HSE06@PBE run on rock-salt potassium fluoride, (110) surface, 7.5 Å thick layer finished: electron affinity = 0.8 eV
DFT (PBEsol) run on zinc-blende InP (F-43m), (110) surface, 6.2 Å film finished: electron affinity = 4.7 eV [measured: electron affinity 4.4 eV ((110) face, derived from the photoelectric threshold)]
DFT-LDA run on Zn2SSe (P3m1), (11-20) surface, 5.8 Å film finished: electron affinity = 3.8 eV
rSCAN run on ordered Zr0.5Ti0.5O2, slab model of the (100) surface, ca. 8 Å thick finished: electron affinity = 3.9 eV
PBEsol+D3(BJ) run on rhombohedral bismuth selenide, nanosheet, 3-layer finished: electron affinity = 5.0 eV
HSEsol run on Zn5S3SeTe (Imm2), (010) surface, 3.9 Å thick layer finished: electron affinity = 2.9 eV
DFT (PBE) run on PtSeS, nanosheet finished: electron affinity = 4.4 eV
DFT (PBE) run on silicon, (110) surface, hydrogen-terminated film, 13.6 Å thick finished: electron affinity = 3.7 eV
DFT (PBE) run on LiI (Fm-3m), (110) surface, 4.3 Å film finished: electron affinity = 2.2 eV [measured: LiI (Fm-3m): electron affinity 1.4 eV]
DFT (PBEsol) run on β-yttrium disilicate (C2/m), (110) surface, 5.4 Å thick layer finished: electron affinity = 2.4 eV
DFT (PBE) run on TaAs (I41md), (100) surface, 3.5 Å film finished: electron affinity = 4.8 eV
r2SCAN+D4 run on Bi2Te2S (R-3m), nanosheet, 3-layer finished: electron affinity = 4.5 eV